Computed values

According to MACE-MPA-0 (machine-learned potential), K3BiO3 (P213) has an incompressibility of 23 GPa.

According to r2SCAN meta-GGA, the (001) surface of MgGeO3 (C2/m) (5.7 Å film) (remark: doubtful: it includes the strain energy of another functional's geometry) has an E_surf of 1.21 J m-2.

According to vdW-DF-cx, neutral titanium on the vanadium site in orthorhombic TiVGe₄ (F222) (supercell size: 36 atoms, reference: pure elements) (remark: doubtful: it includes the strain energy of another functional's geometry) has a defect formation energy of -0.96 eV.

In the lab, Sn (Fd-3m) shows a C11 of 69 GPa (cubic, single crystal), a C12 of 29 GPa (diamond) and a C44 of 32 GPa (inelastic neutron scattering data). In the lab, Sn (I41/amd) shows a shear modulus of 18.4 GPa (cast). In the lab, Sn (beta (white tin), I41/amd) shows a Poisson's ratio of 0.33. In the lab, Sn (tetragonal, I41/amd) shows a Young's modulus of 49.9 GPa. At the GFN1-xTB (tight binding) level, alpha-elemental tin shows a G_VRH of 17.68 GPa, a polycrystalline Young's modulus (Hill) of 48.21 GPa, a second-order elastic constant C11 of 74.54 GPa, a second-order elastic constant C12 of 50.99 GPa, a second-order elastic constant C44 of 23.22 GPa and a Poisson's ratio (Hill) of 0.363.

According to r2SCAN meta-GGA, a monoclinic molybdenum diarsenide(1 0 0) slab (C2/m) (slab thickness = 11.9 Å) (remark: doubtful: it includes the strain energy of another functional's geometry) has an E_surf of 1.18 J m-2.

Measurements on bulk CuI (F-43m) find a band gap of 3.1 eV (approximate value). At the DFT (PBEsol) level, a gamma-cuprous iodide(1 1 0) slab (slab thickness = 14.7 Å) shows a calculated bandgap of 1.45 eV.

At the DFT (PBEsol) level, a sheet of BiSbSTe2 (remark: doubtful) shows an E_vac − E_VBM of 4.92 eV.

According to DFT (PBEsol), the (001) surface of Co5Ni (P2/m) (6.0 Å film) has an E_surf of 2.61 J m-2.

According to r2SCAN meta-GGA, indium substituting for aluminum (site 4 of 5) in trigonal WMoAl₁₀ (P312) (sublattice concentration 1/40) has a density of electronic states g(E) within roughly 0.4 eV on either side of the Fermi level of 0.184 states/eV per atom.

Experimentally, the (10-10) surface of GaN (P63mc) has an electron affinity of 4.06 eV ((10-10) face, scanning tunnelling spectroscopy in vacuum). According to DFT (PBEsol), a wurtzite gallium(III) nitride(101̄0) slab (slab thickness = 11.0 Å) has a conduction band minimum below the vacuum level of 4.12 eV.

At the HSE06 hybrid DFT level, a trigonal SnSi₃(112̄0) slab (P3m1) (6.0 Å slab, dangling bonds saturated with H) shows an E_vac − E_VBM of 5.54 eV.

According to SCAN, the neutral magnesium self-interstitial in tetragonal Mg₂SnSiN₄ (I4̄) (supercell size: 32 atoms, reference: pure elements) (remark: doubtful: it includes the strain energy of another functional's geometry) has a defect formation energy of 4.74 eV.

At the PET-OMAD-S (machine-learned potential) level, rhombohedral Ir₄Cd (R3̄m) shows a second-order elastic constant C44 of 84.46 GPa, a Poisson's ratio (Hill) of 0.291, a speed of sound (longitudinal, polycrystalline) of 4.763 km/s, a polycrystalline transverse sound velocity of 2.587 km/s and a θD from the mean sound velocity of 350.0 K.

At the PBE0@PBE level, cubic HfPtSi (F4̄3m) shows a calculated largest Eg near the Fermi energy of 2.158 eV and a calculated highest occupied to lowest unoccupied eigenvalue gap of 2.158 eV.

At the CHGNet 0.3.0 (machine-learned potential) level, monoclinic Na₂CoSnO₄ (C2/m) shows an incompressibility of 74 GPa.

According to DFT (PBEsol), orthorhombic tungsten semicarbide has a volume per atom of 12.3 Å^3/atom.

At the DFT (PBE) level, tetragonal HfZrTi₂N₄ (I4̄m2) shows a density of electronic states g(E) within roughly 0.4 eV on either side of the Fermi level of 0.411 states/eV per atom.

According to DFT (PBEsol), a trigonal InGa₂P₂Sb(112̄0) slab (P3m1) (slab thickness = 6.1 Å) has an E_vac − E_VBM of 5.01 eV.

According to revPBE, trigonal BaSr₂Ti₃O₉ (P3̄m1) has a calculated largest Eg near the Fermi energy of 1.781 eV and a calculated highest occupied to lowest unoccupied eigenvalue gap of 1.781 eV.

At the DFT (PBE) level, an orthorhombic nickel monosilicide(0 0 1) slab (Pmmn) (slab thickness = 18.7 Å) shows a density of electronic states g(E) within roughly 0.2 eV on either side of the Fermi level of 0.359 states/eV per atom.

At the MACE-MPA-0 (machine-learned potential) level, orthorhombic Ni₂GeSi (Pmn2₁) shows an incompressibility of 148 GPa.

At the LAK level, a rhombohedral Cd₂Zn₃S₃Se₂(112̄0) slab (R3m) (slab thickness = 7.9 Å) shows an E_vac − E_VBM of 6.29 eV.

At the DFT (PBEsol) level, a rhombohedral ZrNbCN(112̄0) slab (R3m) (slab thickness = 8.0 Å) shows a work function Φ of 3.27 eV.

When the (110) surface of AlSb (F-43m) is measured, the ionisation energy is 5.15 eV (single crystal, (110) face, photoelectric threshold). At the DFT (PBEsol) level, a zinc-blende aluminium antimonide(1 1 0) slab (slab thickness = 19.6 Å) shows an E_vac − E_VBM of 4.84 eV.

According to DFT (PBEsol), orthorhombic CrFeAs₂ (Pmc2₁) has a lattice parameter a of 3.227 Å, a cell parameter along the b axis of 6.045 Å, a lattice constant c of 5.510 Å, a density of 7.961 g/cm^3, a nearest-neighbor distance averaged over all atoms of 2.347 Å and a minimum interatomic distance of 2.317 Å.

Experiment gives GaSe (P-6m2) a work function of 5.2 eV (ultraviolet photoemission in ultrahigh vacuum). According to MS2, a hexagonal gallium(II) selenide(101̄0) slab (P6₃/mmc) (slab thickness = 13.1 Å) has a work function Φ of 4.88 eV.

According to DFT (PBEsol), rhombohedral Li₉P₂N (R3̄m) has a total (electronic + ionic) dielectric constant of 10.8.

According to r2SCAN meta-GGA, an orthorhombic SnSiO₄(0 1 0) slab (Cmmm) (slab thickness = 12.9 Å) has a conduction band minimum below the vacuum level of 5.37 eV.

According to PET-OMat-S (machine-learned potential), a monoclinic MgIn₂(0 1 0) slab (C2/m) (slab thickness = 8.7 Å) has an E_surf of 0.47 J m-2.

At the SevenNet-l3i5 (machine-learned potential) level, monoclinic In₃Ga₂AlP₆ (C2) shows a volume per atom of 23.6 Å^3/atom.

At the r²SCAN+rVV10 level, a tetragonal AlNO₄(1 0 0) slab (I4̄) (slab thickness = 6.9 Å) shows a conduction band minimum below the vacuum level of 4.58 eV.

When Ba2ZrTiO6 (alloy, Pm-3m) is measured, the band gap is 3.3 eV (diffuse reflectance). At the HSE06 hybrid DFT level, cubic Ba₂ZrTiO₆ (Fm3̄m) shows a calculated largest Eg near the Fermi energy of 3.752 eV and a calculated highest occupied to lowest unoccupied eigenvalue gap of 3.752 eV.